Simulation summary

Compound, Space group, System, Functional, Remark, Calculated energy band gap [eV], observed
lithium thioindate, "I-42d, no. 122", on the lattice of LiInSe2, PBEsol, -, 1.93, "unstrained LiInS2 (orthorhombic, Pna21): band gap = 3.57 eV (direct)"
M'-yttrium tantalate, -, -1.5% biaxial strain in the (001) plane, PBE, -, 3.95, "YTaO4 (P2/c): optical gap = 5.1 eV (at an unstated temperature, from absorption and luminescence, on a powder)"
HZO, "Pc, no. 7", at 7.5 GPa, r2SCAN, -, 4.68, -
4H-silicon carbide, -, -, rev-vdW-DF2, -, 2.25, "band gap = 3.25 eV (4H, indirect)"
Pb3TiZr2O9, Cmmm, at 3 GPa, r2SCAN, -, 2.98, -
In7AlP2As6, "Pm, no. 6", at 2 GPa, PBE, doubtful: the gap is so narrow that the bands may be crossed or inverted, 0.08, -
GaAlNP, "R3m, no. 160", at 10 GPa, HSE06, -, 0.00, -
Si2GeO6, C222, -1% biaxial strain in the (001) plane, PBE+D3(BJ), -, 4.79, -
CuAu-ordered silver indium selenide, -, -, HSE06, -, 0.71, "AgInSe2 (chalcopyrite, I-42d): band gap = 1.24 eV (direct)"
Ga4PN3, "P-43m, no. 215", -, r2SCAN, doubtful: the gap is so narrow that the bands may be crossed or inverted, 0.13, -
germanium disulfide, "P42/nmc, no. 137", "-4.5% biaxial strain in the (001) plane, other dimensions held", HSE06@PBE, -, 2.43, unstrained GeS2 (phase not stated): band gap = 3.4 eV
chalcopyrite silver aluminum sulfide, -, -, TPSS, -, 2.14, band gap = 3.13 eV (chalcopyrite)
BST50, "Fm-3m, no. 225", +1.5% biaxial strain in the (001) plane, PBE, -, 1.71, "Ba0.5Sr0.5TiO3 (alloy, Pm-3m): optical gap = 3.05 eV (film, spin-coated at 5500 rpm on Si(100), annealed 850 C, reflectance Tauc plot)"
HfTi4N5, "Immm, no. 71", -, revTPSS, -, 0.00, -
Zn8S5Se3, P3m1, "+2% biaxial strain in the (0001) plane, other dimensions held", optB88-vdW, -, 1.28, -
CdZnTe2, "P3m1, no. 156", -, r2SCAN, -, 1.31, -
KNbSe2, "P63/mmc, no. 194", -1% biaxial strain in the (0001) plane, HSE06@PBE, -, 1.07, -
ScRuGe, "P-62m, no. 189", -2.4% biaxial strain in the (0001) plane, PBE, -, 0.00, -
Nb3W3Zn4, Amm2, -1.2% biaxial strain in the (010) plane, PBEsol, -, 0.00, -
SnGeSeS3, "P1, no. 1", -, HSE06@PBE, -, 2.72, -
Cd2SeS, "R3m, no. 160", -, HSE06@PBE, -, 1.41, -
Bi2FeScO6, "R3, no. 146", on the lattice of Bi2FeAlO6, PBE, doubtful, 0.00, -
Ruddlesden–Popper Sr2FeO3F, -, +1% biaxial strain in the (001) plane, r2SCAN, -, 0.00, -
WSSe, P-6m2, "-2.4% biaxial strain in the (0001) plane, other dimensions held", HSE06@PBE, -, 0.96, "WSSe (P3m1): optical gap = 1.89 eV (film, 1 layer, 4 K, reflectance contrast and photoluminescence)"